Simulation summary

When TiTaRu₂ in Fm-3m is calculated with r²SCAN, the isotropic Poisson ratio (VRH) is 0.345, the polycrystalline P-wave velocity is 5.562 km/s, the isotropic aggregate VS is 2.703 km/s and the θD^el is 365.7 K.

We ran GGA-PBEsol on Fe₅NiO₈ in R-3m (remark: not the ground state; doubtful) and found that its magnetic moment per atom is 1.45 μ_B/atom.

When NbMoS2Se2 in Pm is calculated with DFT-LDA (remark: doubtful: it includes the strain energy of another functional's geometry), the E_f is -1.01 eV atom⁻¹.

When NbWO₄ in P2₁/c (+3% shear strain between [010] and [001]) is calculated with PET-OMAD-S (machine-learned potential), the total energy per atom referenced to zero strain is 0.946 meV/atom and the σ_shear is 0.973 GPa.

When FeRhAl₂ in Fm-3m (on the lattice of LiRhAl2) is calculated with GGA-PBE (remark: doubtful), the mean density of states in a window of roughly ±0.2 eV centred on EF is 0.708 states/eV per atom, the spin polarization near EF is -45.47 % and the max. atomic spin moment ms is 0.346 μB.

We ran GGA-PBE on Sn₃SiSe₈ in C2/m (remark: doubtful: it includes the strain energy of another functional's geometry) and found that its E_f is -0.14 eV atom⁻¹.

We ran PET-OMat-S (machine-learned potential) on ErNi₂B₂C in I4/mmm and found that its volume per atom is 10.7 Å^3/atom.

We ran GGA-PBEsol on MgGeN2 in R3m (+0.8% biaxial strain in the (0001) plane) and found that its lattice strain perpendicular to the (0001) planes is -0.313 %.

When B2 cesium chloride (at 1.5 GPa) is calculated with GGA-PBEsol (remark: without LO-TO splitting), the highest optical phonon frequency at Γ is 114 1/cm. In experiments on CsCl (Pm-3m), the highest zone-centre phonon is 101 cm⁻¹ (film, far-infrared transmission).

We ran GGA-PBE on Mo₆Fe₇Co₄C₅ in C2/m and found that its magnetic moment per atom is 0.56 μ_B/atom.

We ran GGA-PBEsol on GaAlSb₂ in Ima2 and found that its E_f is -0.11 eV atom⁻¹.

We ran GGA-PBEsol on Ir₂Co₅Ni in C2/m and found that its calculated band-gap energy is 0.00 eV.

When In₃Al₂BN₆ in P31m (+0.5% uniaxial strain along [0001]) is calculated with PBE0@PBE, the calculated smallest valence-to-conduction band gap at the same k-point is 2.433 eV.

We ran HSE06@PBE on a sheet of Pb₂SSe (+1% biaxial strain in its plane) and found that its calculated smallest valence-to-conduction band gap at the same k-point is 1.811 eV.

When K₂MgPbO₄ in F-43m is calculated with revPBE+D3(BJ), the calculated band-gap energy is 1.34 eV.

We ran TASK on Pb₄S₃Se in Cmmm and found that its calculated band-gap energy is 1.42 eV.

We ran GGA-PBEsol on Pb₂ZrTiO₆ (PZT 50/50) in Amm2 and found that its cell length a is 4.015 angstrom, its cell parameter along the b axis is 7.998 angstrom, its unit cell dimension c is 8.388 angstrom, its theoretical density is 8.007 g/cm3 and its mean nearest-neighbour distance is 2.034 angstrom.

When In₃Ga₃As₅Sb in Pm is calculated with SevenNet-0 (machine-learned potential) (remark: without LO-TO splitting), the highest optical phonon frequency at Γ is 212 1/cm.

When HgAsSe₂ in R-3m is calculated with LDA (VWN), the mean density of states in a window of roughly ±0.2 eV centred on EF is 0.489 states/eV per atom and the average vF is 6.979 10⁵ m/s.

We ran PET-OMat-S (machine-learned potential) on CoPtNi₂ in R-3m and found that its volume per atom is 12.3 Å^3/atom.

We ran GGA-PBE on NiSi2 in Fm-3m and found that its density of states at the Fermi level is 0.304 states/eV per atom and its average vF is 6.862 10⁵ m/s.

We ran GGA-PBEsol on AlTaO₄ (aluminum tantalate) in C2/m and found that its hole eff. mass (directional harmonic avg.) is 2.629 m₀.

When LaSbTe₃ in P2₁/m is calculated with GGA-PBE, the volume per atom is 33.5 Å^3/atom.

When MnIrIn₂ in Fm-3m (at 3 GPa) is calculated with GGA-PBE, the average vF is 4.483 10⁵ m/s and the max. atomic spin moment ms is 3.681 μB.